Computed values

- cesium nickel bromide (CsNiBr<sub>3</sub>) (P6<sub>3</sub>/mmc): r²SCAN+U+rVV10 average volume per atom 30 Å^3/atom [lab value: volume 29.66 Å³/atom (100 K, diffraction)]
- beta-pentalithium aluminate: HSE06 calculated band gap 6.8 eV
- Rb<sub>2</sub>Zn<sub>3</sub>Ga<sub>3</sub>As<sub>6</sub> (rubidium zinc gallium arsenide) (R32): r²SCAN+rVV10 ΔH<sub>f</sub> -0.4 eV/atom
- KMn2PS (Cmcm): r²SCAN+rVV10 total magnetic moment per atom 0.0 μB per atom
- ScAuSi (scandium gold silicide) (P-6m2): PBE average volume per atom 18 Å^3/atom [lab value: volume 17.42 Å³/atom (diffraction)]
- iron tetraboride (FeB<sub>4</sub>) (P4<sub>2</sub>/nmc): PBE total magnetic moment per atom 0.0 μB per atom
- nickel(II) sulfide (NiS) (P4<sub>2</sub>/m), pH: 7: a Pourbaix diagram (r²SCAN, with tabulated energies of ions and oxides) Pourbaix decomposition energy at pH 7 and 1.23 V 4.01 eV/atom, fraction of non-O, non-H atoms dissolved or released as gas at pH 7 and 1.23 V 100 %, volume of oxygen-bearing solid decomposition products relative to the original volume at 1.23 V and pH 7 0.0
- Zr<sub>2</sub>ScBr<sub>2</sub>Cl<sub>5</sub> (C2): HSE06 calculated smallest direct gap 0.70 eV
- calcium magnesium nitride (CaMg<sub>2</sub>N<sub>2</sub>) (P-3m1): r²SCAN+rVV10 density ρ 2.99 g/cm³, E<sub>hull</sub> (compound itself excluded from the hull) -56 meV per atom, cohesive energy per atom 4.12 eV/atom
- BiOF (P4/nmm): r2SCAN density ρ 10.13 g/cm³, E<sub>hull</sub> (compound itself excluded from the hull) 167 meV per atom [lab value: density 9.1 g/cm³ (E0_1 type)]
- LiBeN (lithium beryllium nitride) (P4/nmm): r2SCAN calculated smallest direct gap 4.81 eV
- FeIn<sub>2</sub>F<sub>4</sub> (iron indium fluoride) (I4/mmm): r²SCAN+U average volume per atom 17 Å^3/atom
- rock-salt ThC (Fm-3m): r2SCAN total magnetic moment per atom 0.0 μB per atom
- LaAuGa (P-6m2): r2SCAN density ρ 9.44 g/cm³, E<sub>hull</sub> (compound itself excluded from the hull) 28 meV per atom, total DOS at the Fermi energy 0.65 per eV per atom
- lutetium tantalate (LuTaO<sub>4</sub>) (I4<sub>1</sub>/amd): HSE06 calculated band gap 5.9 eV
- Y2Ni2Si (Immm): r2SCAN density ρ 6.04 g/cm³, cohesive energy per atom 5.09 eV/atom, total DOS at the Fermi energy 0.69 per eV per atom
- Ni5Be4B (P4/mmm): r2SCAN ΔH<sub>f</sub> -0.4 eV/atom
- Hg<sub>3</sub>Te<sub>2</sub>Br<sub>2</sub> (I2<sub>1</sub>3): PBE average volume per atom 35 Å^3/atom [lab value: volume 31.01 Å³/atom (diffraction)]
- CsMgCo<sub>2</sub>O<sub>6</sub> (cesium magnesium cobalt oxide) (P-1): r2SCAN density ρ 4.16 g/cm³, E<sub>hull</sub> (compound itself excluded from the hull) 95 meV per atom, cohesive energy per atom 4.40 eV/atom
- intermetallic LiZrPtTl (F-43m): r²SCAN+rVV10 calculated band gap 1.1 eV
- AuCu3-type Ir<sub>3</sub>U: r2SCAN (remark: the magnetic order is undecided) total magnetic moment per atom 0.1 μB per atom
- La<sub>2</sub>CrTcO<sub>8</sub> (lanthanum chromium technetium oxide) (P-1), transition: Néel: r²SCAN linear response, Monte Carlo Néel temperature from linear-response theory 95 K
- CsCl-type LaTl (Pm-3m): PBE density ρ 8.95 g/cm³, E<sub>hull</sub> (compound itself excluded from the hull) -36 meV per atom, cohesive energy per atom 3.54 eV/atom, total DOS at the Fermi energy 0.87 per eV per atom
- Hf<sub>2</sub>Ni<sub>2</sub>H (hafnium nickel hydride) (Amm2): r2SCAN average volume per atom 13 Å^3/atom
- BaSrBe4P4 (Cmmm): diffusion Monte Carlo on cohesion (with LDA's fixed nodes) E<sub>coh</sub> (DMC) 3.81 eV/atom
- B2 NiAl (Pm-3m): PBE average volume per atom 12 Å^3/atom [lab value: volume 11.96 Å³/atom (diffraction)]
- NaMg<sub>4</sub>As<sub>3</sub> (sodium magnesium arsenide) (R-3m): r²SCAN+rVV10 ΔH<sub>f</sub> -0.8 eV/atom
- KAlTe<sub>2</sub> (potassium aluminum telluride) (I-4m2): HSEsol calculated smallest direct gap 2.30 eV, density ρ 4.15 g/cm³
- Lu<sub>2</sub>Mn<sub>3</sub>Se<sub>6</sub> (lutetium manganese selenide) (C222): HSE06 calculated band gap 1.1 eV
- marcasite iron disulfide, no spin: r2SCAN ΔH<sub>f</sub> -0.5 eV/atom [lab value: FeS2 (marcasite, Pnnm): formation enthalpy -169.4 kJ/mol (298 K)]
- Li<sub>3</sub>GdSb<sub>2</sub> (lithium gadolinium antimonide) (P-3m1): r2SCAN density ρ 5.39 g/cm³, E<sub>hull</sub> (compound itself excluded from the hull) -18 meV per atom, cohesive energy per atom 3.27 eV/atom
- Cs2Ni(PO4)(OH) (P21/m): r2SCAN calculated smallest direct gap 2.85 eV